Computed values

PBEsol predicts that VGe₂Sb (R3m) (+3.6% biaxial strain in the (0001) plane) has a volume per atom of 20.1 A^3/atom. PBEsol predicts that Co₃Pd₂ (I4/mmm) (spins alternating (110) planes) has a volume per atom of 12.1 A^3/atom. PET-OMAD-S (machine-learned potential) predicts that TaNb₄C₅ (R-3m) (+4.5% biaxial strain in the (0001) plane) has a volume per atom of 11.5 A^3/atom. PBE gives GeSiO₄ (Cmmm) (+1.5% biaxial strain in the (001) plane) a volume per atom of 9.1 A^3/atom. PET-OMat-S (machine-learned potential) predicts that SiO₂ (P6₄22) (+4.5% uniaxial strain along [1-100]) has a volume per atom of 14.2 A^3/atom. Experiment gives unstrained SiO2 (P6222) a volume of 13.23 Å³/atom (diffraction). MACE-MPA-0 (machine-learned potential) predicts that Na3LiZn2S4 (Imm2) (+2.4% uniaxial strain along [100]) has a volume per atom of 21.5 A^3/atom. PBEsol predicts that K₂SbNbO₆ (P4/mmm) has a volume per atom of 12.6 A^3/atom. PET-OMat-S (machine-learned potential) gives Sn2GeTe3 (P-3m1) (+0.8% biaxial strain in the (10-10) plane) a volume per atom of 31.1 A^3/atom. PET-OMAD-S (machine-learned potential) predicts that Ti2CdPb (Pmmm) (-0.75% biaxial strain in the (001) plane) has a volume per atom of 18.8 A^3/atom. MACE-MPA-0+D3(BJ) (machine-learned potential) gives PbF₄ (I4/mmm) a volume per atom of 16.1 A^3/atom. In experiments on PbF4 (I4/mmm), the volume is 14.48 Å³/atom (diffraction). PBE predicts that YNiC₂ (Amm2) has a volume per atom of 12.3 A^3/atom. PET-OMat-S (machine-learned potential) predicts that LaNdH₆ (R-3m) (+0.75% biaxial strain in the (0001) plane) has a volume per atom of 10.5 A^3/atom. PBE+D3(BJ) predicts that BaSrO20 (P422) (-1% uniaxial strain along [110]) has a volume per atom of 13.5 A^3/atom. PET-OMAD-S (machine-learned potential) predicts that HfO2 (Pca21) (-1.5% biaxial strain in the (001) plane) has a volume per atom of 10.7 A^3/atom. In experiments on unstrained HfO2 (P21/c), the volume is 11.53 Å³/atom (diffraction). PBE predicts that NbW (R-3m) has a volume per atom of 17.5 A^3/atom. PBEsol predicts that C15 RbBi₂ has a volume per atom of 36.1 A^3/atom. r²SCAN predicts that HfZr₃O₈ (C2/m) has a volume per atom of 12.8 A^3/atom. PBEsol gives CaCuP (P6₃/mmc) (-0.5% biaxial strain in the (0001) plane) (remark: doubtful: the cell may not be fully relaxed) a volume per atom of 17.7 A^3/atom. PET-MAD-S 1.6 (machine-learned potential) predicts that β-SbO2 (C2/c) has a volume per atom of 12.9 A^3/atom. Experiment gives it a volume of 12.66 Å³/atom (diffraction). PBE predicts that rhombohedral BiFeO3 (R3c) (at 5 GPa) has a volume per atom of 12.2 A^3/atom. Experiment gives BiFeO3 (R3c) at ambient pressure a volume of 12.40 Å³/atom (10 K, diffraction). MACE-MPA-0 (machine-learned potential) gives Co₄AlGe₃ (R3) a volume per atom of 12.3 A^3/atom. PBEsol predicts that SiGe (Ama2) (+1% uniaxial strain along [010]) has a volume per atom of 21.5 A^3/atom. GFN1-xTB (tight binding) gives AlB₃N₄ (P3m1) (+2% biaxial strain in the (11-20) plane) a volume per atom of 7.5 A^3/atom. PBEsol gives CsTiICl2 (P4/mmm) (-1.5% uniaxial strain along [100]) a volume per atom of 29.1 A^3/atom.